DFT results

| Compound | Space group | System | Functional | Remark | Calculated band gap [eV] | expt. |
|---|---|---|---|---|---|---|
| ZnPdNiIn | F-43m | - | HSE06 | - | 0.0 | - |
| FrLiHgS2 | I-4m2 | shear strain of +2.25% between the [110] and [001] directions | LDA | - | 0.9 | - |
| RbAgCl2 | P4/nmm | - | HSE06 | - | 3.4 | - |
| MoPt2-type VPt2 | Immm | +1% biaxial strain in the (001) plane | HSE06 | - | 0.0 | - |
| W2SnS3Se3 | Cm | under biaxial strain of +1.6% in the (001) plane | r2SCAN50 | - | 2.4 | - |
| CoNiZn2 | I4/mmm | - | HSE06 | - | 0.0 | - |
| CsRbMg3SiAs4 | P2 | shear strain of +1.5% between the [010] and [100] directions | MS0 | - | 1.6 | - |
| In4BAs2PSb2 | Cm | - | r2SCAN+D3(BJ)-ATM | doubtful: the gap is so narrow that the bands may be crossed or inverted | 0.1 | - |
| NaMg2AlS4 | I-42m | - | PBEsol+D3(BJ) | - | 3.3 | - |
| CsGaPH | P3m1 | - | M06 | - | 2.8 | - |
| TeO3 | R-3c | at 4 GPa | HSE06 | - | 3.1 | TeO3 (VF3-type rhombohedral (phase I, beta-TeO3), R-3c) at ambient pressure: band gap 3.25 eV (powder) |
| VFeCoSi | F-43m | on the lattice of VFeCoGa | PBEsol+DMFT | - | 0.0 | - |
| Ba2LaTaO6 | R-3 | - | r2SCAN | - | 4.2 | - |
| YSc3Ge4 | Cm | - | AM05 | - | 0.0 | - |
| ScCuTe2 | P-421m | - | TM | - | 0.4 | - |
| Rh3Ru | Pm-3m | constrained to the Rh3Co lattice | r2SCAN | - | 0.0 | - |
| GeTiO4 | P2/c | constrained to the GeSiO4 lattice | B1WC | - | 4.1 | - |
| NbV2Zn3 | C2/m | constrained to the NbV2Al3 lattice | HISS | - | 0.0 | - |
| In3AlSbP3 | Pmm2 | - | HSE06 | - | 1.2 | - |
| half-Heusler TaRuSb | - | +2.4% strain applied along the [001] axis | HSE06 | - | 1.2 | - |
| Au2HPS4 | P1 | +2% biaxial strain in the (001) plane | r2SCAN | - | 2.4 | - |
| Na2Bi2O2SSe | P4mm | - | DD-RSH-CAM | - | 1.9 | - |
| Hf3Te2SeH3I3 | Cm | - | HSE06+D3 | - | 2.2 | - |
| Bi2SbAsSe2Te4 | Pm | - | HSE06+D3(BJ) | - | 0.4 | - |